Simulation summary

Crystal  Space group  Case  Theory  Remark  Result  expt.
aluminium selenide (Al2Se3)  No. 44  -  HISS  -  calculated bandgap energy 2.79 eV  Al2Se3 (defect wurtzite, P63mc): band gap 3.1 eV (300 K)
L12 Ni3Mn  -  -  PET-OMat-S (machine-learned potential)  without LO-TO splitting  highest phonon wavenumber at q = 0 (without LO–TO splitting) 287 cm-1  -
SnMnTl2Se4  No. 121  -  TASK  -  net magnetization 0.00 μ_B/atom  -
2H-barium nickelate  No. 194  uniaxial strain ∥ [0001]: -3%  OFR2  -  calculated bandgap energy 1.36 eV  -
PtNO2F6  No. 65  P = 4.5 GPa  r2SCAN+D3(BJ)  -  V/N 11.2 Å^3/atom  -
ZnCd2MgO4  No. 8  -  DFT (r2SCAN)  -  electron effective mass 0.18 mₑ  -
zirconium digermanide (ZrGe2)  No. 70  -  AM05  -  density of states N(E) averaged over approximately EF ± 0.2 eV 0.337 states/eV per atom  -
ZnAu5La  No. 119  -  mBEEF  -  E_f -0.60 eV/atom  -
Pb3S2Br2  C2/m  -  DFT (r2SCAN)  -  calculated bandgap energy 1.75 eV  -
SnGaAl3As2Se  No. 8  -  PET-MAD-S 1.6 (machine-learned potential)  -  V/N 24.8 Å^3/atom  -
Ti2ZrHfP2  No. 107  -  DFT-PBEsol  -  C33 328.5 GPa; C44 96.47 GPa; Voigt-Reuss-Hill Poisson ratio ν_VRH 0.261; longitudinal wave velocity of the polycrystalline aggregate 6.265 km s⁻¹; aggregate shear-wave velocity VS 3.563 km s⁻¹; Debye temperature from elastic wave velocities 469.7 K  -
AuAsO4  C2/c  -  DFT (r2SCAN)  -  static dielectric constant κ 5.9  -
VAgBeO4  No. 82  -  DFT (LDA)  -  C33 111.3 GPa; C44 26.05 GPa; Voigt-Reuss-Hill Poisson ratio ν_VRH 0.353; longitudinal wave velocity of the polycrystalline aggregate 5.349 km s⁻¹; aggregate shear-wave velocity VS 2.551 km s⁻¹; Debye temperature from elastic wave velocities 371.5 K  -
Al4CuPtZr2  No. 38  -  TM  -  density of states N(E) averaged over approximately EF ± 0.2 eV 0.561 states/eV per atom  -
ZnMg4O5  No. 87  -  WC  -  E_f -2.61 eV/atom  -
AlCu2Ni2  No. 139  +1% (001) biaxial strain  DFT (r2SCAN)  -  V/N 11.4 Å^3/atom  -
CaSr3S3O  No. 38  -  DFT-PBEsol  -  E_f -2.25 eV/atom  -
Pt4S5Se3  No. 6  -  r2SCAN+D3(BJ)  -  calculated min. direct gap 0.580 eV  -
Zn6ZrHfY4  No. 12  -  DFT (r2SCAN)  -  wavenumber of the lowest-lying optical phonon at the Brillouin zone centre (negative if imaginary) 64.30 cm-1  -
4H-tin(IV) sulfide  -  -  rev-vdW-DF2  -  calculated min. direct gap 1.317 eV  SnS2 (P-3m1): smallest direct gap 2.88 eV (optical measurement)
CsRbPb2STe2  Cm  +5.4% shear strain between [001] and [010]  DFT (r2SCAN)  -  wavenumber of the lowest-lying optical phonon at the Brillouin zone centre (negative if imaginary) 13.49 cm-1; average high-frequency dielectric constant 6.147; static refractive index n(0) averaged over directions 2.479  -
Pt4Ta3  No. 139  -  DFT-PBEsol  -  K0 264 GPa  -
Sn3TiC4  No. 156  -  rSCAN  -  calculated min. direct gap 1.951 eV  -
SnAlRe  No. 107  -  DFT (r2SCAN)  -  electron effective mass 0.40 mₑ  -